DFT results

Q: What does r2SCAN meta-GGA give for Mo2NbSi6 (space group C222, #21)?
A: The unit-cell edge length a is 4.684 Å, the lattice parameter b is 8.055 Å and the unit-cell edge length c is 6.535 Å.

Experimentally, B2BiFO4 (P32) has a = 6.715, c = 6.469 Å (diffraction).
Task: estimate the HSE06 hybrid DFT result for B2BiFO4 (space group P32, #145).
Answer: unit-cell edge length a 6.755 Å and unit-cell edge length c 6.459 Å

Q: What does r2SCAN meta-GGA give for LaPRu2Si (space group Fmm2, #42)?
A: The unit-cell edge length a is 5.869 Å, the lattice parameter b is 5.870 Å, the unit-cell edge length c is 10.11 Å, the ρ is 7.628 g/cm3, the average nearest-neighbor distance ⟨d_NN⟩ is 2.526 Å and the average distance from Ru to its 4 nearest neighbors is 2.359 Å.

Task: estimate the r2SCAN meta-GGA result for an Al dopant on a Hg site (site 1 of 3) in Cd3Hg3S5Se (space group P1, #1) (substituted fraction x = 1/9).
Answer: unit-cell edge length a 4.204 Å, lattice parameter b 8.407 Å, unit-cell edge length c 9.340 Å, average bond length at the dopant site (4 nearest neighbors) 2.288 Å and volume change per atom -0.654 %

Q: What does r2SCAN meta-GGA give for K substituting for Sr in BaSrBiAt (space group R3m) (1 in 7)?
A: The unit-cell edge length a is 5.055 Å, the unit-cell edge length c is 25.00 Å, the average bond length at the dopant site (6 nearest neighbors) is 3.640 Å and the volume change per atom is 0.606 %.

Task: estimate the r2SCAN meta-GGA result for AlIn5NP5 (space group P1, #1).
Answer: unit-cell edge length a 4.008 Å, lattice parameter b 6.964 Å and unit-cell edge length c 10.65 Å

Task: estimate the r2SCAN meta-GGA result for Pd substituting for Pt in YPt2B (space group P3212) (1 in 18).
Answer: unit-cell edge length a 5.325 Å, unit-cell edge length c 7.955 Å, average bond length at the dopant site (2 nearest neighbors) 2.113 Å and volume change per atom -0.014 %

Task: estimate the r2SCAN meta-GGA result for a Se dopant on a N site in MoNTa (space group P4/nmm, #129) (12.5% Se doping).
Answer: unit-cell edge length a 3.131 Å, unit-cell edge length c 7.955 Å, average bond length at the dopant site (6 nearest neighbors) 2.453 Å and volume change per atom 5.404 %

Q: What does r2SCAN meta-GGA give for Sc4BiSe3 (space group Pmmm)?
A: The unit-cell edge length a is 3.945 Å, the lattice parameter b is 5.636 Å and the unit-cell edge length c is 7.952 Å.

Task: estimate the r²SCAN+D3(BJ) result for an As dopant on a Se site (site 3 of 3) in ordered TaSe1.5Te0.5 (space group P-6m2, #187) (substituted fraction x = 1/18).
Answer: unit-cell edge length a 3.504 Å, unit-cell edge length c 26.42 Å, average bond length at the dopant site (3 nearest neighbors) 2.562 Å and volume change per atom -0.034 %

Task: estimate the r2SCAN meta-GGA result for a S dopant on an O site (next to 1 Ge) in Bi2Ge3O9 (space group P63/m, #176) (substituted fraction x = 1/18).
Answer: unit-cell edge length a 7.095 Å, unit-cell edge length c 10.11 Å, average nearest-neighbor distance at the doped site 2.154 Å and volume change per atom 4.181 %

Q: What does r2SCAN meta-GGA give for Ba6F2NO3 (space group C2/m, #12)?
A: The unit-cell edge length a is 6.824 Å, the lattice parameter b is 11.85 Å and the unit-cell edge length c is 6.853 Å.

Q: What does HSE06 hybrid DFT give for a N dopant on an O site (site 2 of 4) in monoclinic LaO4P (substituted fraction x = 1/16)?
A: The unit-cell edge length a is 6.534 Å, the lattice parameter b is 7.144 Å, the unit-cell edge length c is 8.301 Å, the average nearest-neighbor distance at the doped site is 1.627 Å and the volume change per atom is 0.949 %.

Task: estimate the r2SCAN meta-GGA result for Co2IrNi (space group P4/mmm, #123).
Answer: unit-cell edge length a 3.593 Å and unit-cell edge length c 3.672 Å

Task: estimate the r2SCAN meta-GGA result for AuC2Na (space group P4/mmm, #123).
Answer: unit-cell edge length a 3.728 Å and unit-cell edge length c 5.201 Å

Q: What does r2SCAN meta-GGA give for Ta substituting for W (next to 6 Ti and 8 W) in Ti2W5 (space group R-3m) (20% Ta)?
A: The unit-cell edge length a is 4.521 Å, the unit-cell edge length c is 19.26 Å, the average bond length at the dopant site (14 nearest neighbors) is 2.954 Å and the volume change per atom is 2.474 %.